| Formula | Symmetry | System | Theory | Remark | Result | lab value |
|---|---|---|---|---|---|---|
| ordered La₂S₁.₅Te₁.₅ | R3m | - | r2SCAN+rVV10 | - | hole effective mass (harmonic mean over directions) 2.355 m_0 | - |
| CuC₂N₂S₂ | P1̄ | (010)-plane biaxial strain: +1% | PBE+D3(BJ) | - | cell parameter a 3.853 Å; unit-cell parameter b 5.529 Å; cell length c 6.043 Å; density ρ 2.507 g/cm3; average nearest-neighbor distance 1.408 Å; shortest C–neighbor distance in the first coordination shell 1.182 Å | CuC2N2S2 (triclinic chain structure, P-1): a = 3.916, b = 5.656, c = 6.068 Å (295 K, synchrotron powder XRD, on the paper's own axes); unstrained CuC2N2S2 (P-1): density = 2.356 g/cm³ |
| Y₃Sc₂InN₆ (yttrium scandium indium nitride) | P3m1 | - | DFT (PBE) | - | formation energy per atom -1.4 eV atom⁻¹ | - |
| MnNaAsO₄ | Pnma | - | DFT (PBE) | not the ground state | cell parameter a 10.90 Å; unit-cell parameter b 6.478 Å; cell length c 5.234 Å; density ρ 3.896 g/cm3; average nearest-neighbor distance 1.866 Å; shortest As–neighbor distance in the first coordination shell 1.703 Å | a = 10.853, b = 6.383, c = 5.157 Å (diffraction, on the paper's own axes) |
| intermetallic TiFe₅Co₆ | P2/m | +2.25% [001]/[010] shear strain | DFT-LDA | - | net magnetic moment μ 1.8 μB/atom | - |
| intermetallic YGa₂ | P6/mmm | +3% uniaxial deformation along [0001] | DFT (r2SCAN) | - | density of states N(E) averaged over approximately EF ± 0.2 eV 0.365 states/eV per atom; average band velocity magnitude at EF 6.807 10⁵ m/s; ΔE vs. the undeformed cell 7.165 meV atom⁻¹ | - |
| tausonite (TiSrO₃) | - | -1.6% uniaxial deformation along [111] | PBE+U | - | lowest q = 0 optical phonon frequency ν_opt (minus sign if imaginary) 115.7 cm⁻¹ | - |
| Zr₃Sn₃N₈ (zirconium tin nitride) | R3̄m | - | PET-OMat-S (machine-learned potential) | - | cell volume per atom 14 Å³/atom | - |
| ordered OsGe₀.₂₅Si₀.₇₅ | R3 | +3% equibiaxial strain in (112̄0), other strain components zero | DFT (PBEsol) | - | average nearest-neighbor distance 2.406 Å; shortest Os–neighbor distance in the first coordination shell 2.388 Å; maximum first-shell bond length around osmium 3.041 Å | - |
| ZnSbBiS | P4/nmm | under 3 GPa | DFT-LDA | - | calculated energy band gap 0.0 eV | - |
| AgAl | R-3m | +2.4% uniaxial strain along [0001] | SevenNet-0 (machine-learned potential) | - | ΔE vs. the undeformed cell 2.784 meV atom⁻¹; axial stress under uniaxial loading (tensile positive) 2.091 GPa | - |
| Hg₃Cd₅S₄Se₄ | R3m | - | PET-OMat-S (machine-learned potential) | - | C44 13.76 GPa; νH 0.347; longitudinal wave velocity of the polycrystalline aggregate 3.394 km s⁻¹; transverse wave speed cT in a polycrystalline solid 1.641 km s⁻¹; Debye temperature ΘD from the average sound velocity 180.2 K | - |